Simulation summary

1. cubic Zr₃NbN₄ [Pm3̄m, cubic]: DFT (PBE) compression modulus 262 GPa
2. alpha-tin monoselenide, -2.4% biaxial strain in the (100) plane: rev-vdW-DF2 longest Sn–X distance (X = first-shell neighbor) 2.814 Å, strain component in the direction normal to (100) 1.084 %
3. monoclinic HZO [Pc, monoclinic]: DFT (r2SCAN) computed E_g^dir 4.812 eV
4. cubic BaCd₃O₄ [Pm3̄m, cubic]: DFT (r2SCAN) density of states N(E) averaged over approximately E_F ± 0.2 eV 0.107 states/eV per atom
5. tetragonal CsCuSnN₂ [P4̄m2, tetragonal]: DFT (PBEsol) (remark: doubtful) density of states N(E) averaged over approximately E_F ± 0.2 eV 0.257 states/eV per atom
6. hcp nickel [P6₃/mmc, hexagonal]: DFT (r2SCAN) V/N 10.6 Å³/atom; vs observed: Ni (Fm-3m): volume = 10.94 Å³/atom (293 K, diffraction)
7. tetragonal Pb₂TiNbO₆ [P4/mmm, tetragonal], at 5 GPa: WC computed bandgap 0.00 eV
8. tetragonal Th₃Ge₂ [P4/mbm, tetragonal], -1.5% biaxial strain in the (001) plane: DFT (PBEsol) frequency of the lowest Γ-point optical mode (negative values denote imaginary frequencies) 61.23 cm⁻¹
9. arsenic(III) sulfide, free-standing 2D crystal: revPBE+D3 electron affinity (EA) 4.50 eV
10. Ga2SeS [P-6m2], +1% uniaxial strain along [1-100]: revPBE+D3(BJ) electron effective mass m* 0.17 m0
11. NiCuAl2 [P4/mmm], -4.5% biaxial strain in the (110) plane, other dimensions held: DFT (PBE) frequency of the lowest Γ-point optical mode (negative values denote imaginary frequencies) 158.0 cm⁻¹
12. 3R-MoSe2 [R3m], +1.5% biaxial strain in the (0001) plane: GFN1-xTB (tight binding) (remark: doubtful: it relaxed to a cell whose proportions differ from the given one's by over 8%) computed E_g^dir 1.067 eV; vs observed: unstrained MoSe2 (P63/mmc): smallest direct gap = 1.47 eV (single crystal, optical absorption)